Simulation summary

At the r²SCAN+D3(BJ) level, a sheet of HfSn3S8 (P-3m1) (1 layer) shows an ionisation energy of 7.13 eV.
According to DFT-PBEsol, Al3InAsSb3 (Pm) has a mean Al–neighbor distance (4 nearest neighbors) of 2.630 Å and a mean In–neighbor distance (4 nearest neighbors) of 2.737 Å.
At the DFT-PBE level, Bi substituting for Sn (site 3 of 3) in Sn3Ge2SiN8 (Pm) (1 in 9) shows an a of 8.437 Å, a unit cell dimension b of 3.248 Å, a unit-cell edge length c of 8.539 Å, an average distance from the impurity site to the 4 nearest atoms of 2.202 Å and a per-atom volume change ΔV/V0 of 1.394 %.
According to DFT (LDA), the (010) surface of M'-YTaO4 (P2/c) (5.5 Å film) has a calculated bandgap of 4.56 eV. When YTaO4 (P2/c) is measured, the optical gap is 5.1 eV (at an unstated temperature, from absorption and luminescence, on a powder).
According to DFT (r2SCAN), the (001) surface of CsI (Fm-3m) (15.6 Å film) has a surface energy σ of 0.08 J/m².
At the DFT-PBE level, Cd2HgZn2Te5 (Cm) shows a calculated bandgap of 0.34 eV.
According to MACE-MPA-0 (machine-learned potential), a nanosheet of ordered GaSe0.625S0.375 has a ΔEf of -0.62 eV per atom.
According to HSE06@PBE, the (110) surface of zinc-blende GaP (F-43m) (5.8 Å film) has a calculated minimum direct band gap of 1.545 eV. In the lab, bulk GaP (F-43m) shows a smallest direct gap of 2.89 eV.
According to PET-OMat-S (machine-learned potential), Mn3Ni6InGa2 (P-3m1) has a volume of 12.7 Å³ per atom.
At the DFT-PBEsol level, a nanosheet of ordered Ge2PBr0.5Cl0.5 (remark: doubtful) shows an EA of 4.23 eV.
At the PET-OMat-S (machine-learned potential) level, a substitutional Sr impurity at the Y site in EuY2Se4 (europium yttrium selenide) (I-42d, no. 122) (substituted fraction x = 1/8) shows an energy of substitution of -0.07 eV.
According to DFT-PBEsol, a (0 1 0) slab of Al2GaAs3 (aluminum gallium arsenide) (Imm2, no. 44) (6.1-Å-thick slab) (remark: doubtful: it includes the strain energy of another functional's geometry) has a surface energy σ of 0.88 J/m².